First-principles data

| Formula | Space group | Functional | Atomic volume [Å³/atom] | experiment |
|---|---|---|---|---|
| calcium cyanamide | R-3m | HSE06 hybrid DFT | 14.6 | volume 14.54 Å³/atom (diffraction) |
| AgZn2GaS4 | I-4 | r2SCAN meta-GGA | 20.5 | - |
| Tm6Pd2Al | Immm | r2SCAN meta-GGA | 24.7 | - |
| Fe5AlSi4 | P4/mmm | r2SCAN meta-GGA | 10.4 | - |